compound & symmetry & theory & elastic constant C$_{33}$ [GPa] & elastic constant C$_{44}$ [GPa] & elastic constant C$_{66}$ [GPa] & observed \\
\hline
L12 Ni$_{3}$Al & - & LAK & 237 & 137 & 137 & C44 125 GPa (quoted from Yoo) \\
ZrB12 & Fm-3m & LAK & 465 & 276 & 276 & C44 265 GPa (low-temperature measurement) \\
monoclinic CaSi$_{2}$O$_{5}$ & - & AM05 & 350 & 33.3 & 92.6 & - \\
Pt & - & vdW-DF2 & 202 & 27.1 & 27.1 & C44 76.5 GPa (single crystal, 300 K) \\
wurtzite CdSe & P6$_{3}$mc & HSE06+D3 & 88.4 & 12.7 & 14.0 & C33 84.3 GPa, C44 13.2 GPa, C66 14.5 GPa (wurtzite) \\
hcp Hf & P6$_{3}$/mmc & r2SCAN0 & 248 & 82.3 & 76.1 & C33 196.9 GPa (single crystal, 300 K), C44 55.7 GPa (single crystal, 300 K), C66 57.2 GPa (hcp, single crystal, 73 K, contains 4.1 mass% Zr) \\
YCu$_{2}$ & Imma & RPBE & 109 & 14.7 & 15.5 & - \\
hcp Sc & P63/mmc & revPBE+D3 & 109 & 33.5 & 35.4 & C33 106.2 GPa (single crystal, 300 K), C44 27.7 GPa (295 K, measured values compiled by Hearmon), C66 29.8 GPa (hcp, 300 K) \\